DFT (LDA) predicts that WIrO4 (space group Cmmm) (-0.5% biaxial strain in the (100) plane) has a cell volume per atom of 10.6 A^3/atom.
rVV10 gives SnVPt2Se8 (space group P2/m, No. 10) a cell volume per atom of 23.1 A^3/atom.
DFT-HSE06 predicts that CuAg4Zn4 (space group I4/mmm) has a cell volume per atom of 15.7 A^3/atom.
DFT-r2SCAN predicts that Mg3Si2GeP6 (space group C2, No. 5) has a cell volume per atom of 21.2 A^3/atom.
MACE-MPA-0 (machine-learned potential) predicts that ordered Hg0.4Cd0.6Se0.8Te0.2 (space group Imm2, No. 44) has a cell volume per atom of 31.8 A^3/atom.
AM05 gives CaLa2O4 (space group Fd-3m, No. 227) a cell volume per atom of 18.4 A^3/atom.
DFT-HSE06 gives VB4 (space group Immm, No. 71) a cell volume per atom of 7.7 A^3/atom.
DFT-HSE06 predicts that D019 WIr3 has a cell volume per atom of 14.2 A^3/atom. In the lab, it shows a volume of 14.35 Å³/atom (diffraction).